First-principles data

DFT (r2SCAN) predicts that La2BCO2 (space group I4mm, #107) has an average volume per atom of 17.7 Å3/atom. DFT (r2SCAN) predicts that RbCrON (space group I212121) has an average volume per atom of 16.6 Å3/atom. r2SCAN+rVV10 gives ZrMnSbN (space group P4/nmm, #129) an average volume per atom of 18.1 Å3/atom. r2SCAN+rVV10 gives Cr2CClF (space group P3m1, #156) an average volume per atom of 12.6 Å3/atom. DFT (r2SCAN) gives TbTiSi (space group P4/nmm, #129) an average volume per atom of 20.8 Å3/atom. In experiments on it, the volume is 20.44 Å³/atom (diffraction). DFT-PBE gives MnV2F6 (space group P42/mnm) an average volume per atom of 13.0 Å3/atom. DFT (r2SCAN) predicts that LiMn2AsS (space group P4/nmm, #129) has an average volume per atom of 19.0 Å3/atom. HSE06+D3 gives bismuth indate (BiInO3) (space group Pnma, #62) an average volume per atom of 13.3 Å3/atom. In experiments on it, the volume is 13.99 Å³/atom (diffraction). r2SCAN+rVV10 gives K2CdRuCl6 (space group Fm-3m, #225) an average volume per atom of 24.6 Å3/atom. DFT (r2SCAN) gives Co2MoGa (space group Fm-3m, #225) an average volume per atom of 12.6 Å3/atom. r2SCAN+U+rVV10 predicts that dirubidium manganese tetrachloride (Rb2MnCl4) (space group I4/mmm, #139) has an average volume per atom of 28.9 Å3/atom. Experiment gives it a volume of 29.40 Å³/atom (diffraction). r2SCAN+rVV10 gives CdZn3S4 (space group P-43m, #215) an average volume per atom of 20.7 Å3/atom. DFT (r2SCAN) gives Cu2IO6 (space group P2_12_12, #18) an average volume per atom of 10.6 Å3/atom. DFT (r2SCAN) predicts that CsCaFeTe3 (space group Cmcm) has an average volume per atom of 38.0 Å3/atom. DFT-PBE gives Sr2SeCl2 (space group P-3m1, #164) an average volume per atom of 32.2 Å3/atom. r2SCAN+D4 predicts that SeOBr2 (space group P21/c) has an average volume per atom of 28.6 Å3/atom. DFT (r2SCAN) predicts that Cs4Cu2Fe4O9 (space group C2) has an average volume per atom of 19.0 Å3/atom. DFT (r2SCAN) gives Mg(N3)2 (space group P2/m) an average volume per atom of 15.3 Å3/atom. DFT (r2SCAN) predicts that BaPb4WO8 (space group F-43m, #216) has an average volume per atom of 20.6 Å3/atom. hybrid DFT (HSE06) gives Ba2PtTiO5 (space group Pmm2, #25) an average volume per atom of 14.2 Å3/atom. r2SCAN+rVV10 predicts that BaBe3Te4 (space group Ama2, #40) has an average volume per atom of 27.7 Å3/atom. DFT (r2SCAN) predicts that HfHO (space group P4/nmm, #129) has an average volume per atom of 9.0 Å3/atom. DFT (r2SCAN) gives LiSrIrIn4 (space group P4/mmm, #123) an average volume per atom of 24.3 Å3/atom. DFT (r2SCAN) predicts that GdSn2 (space group Cmcm, #63) has an average volume per atom of 26.8 Å3/atom.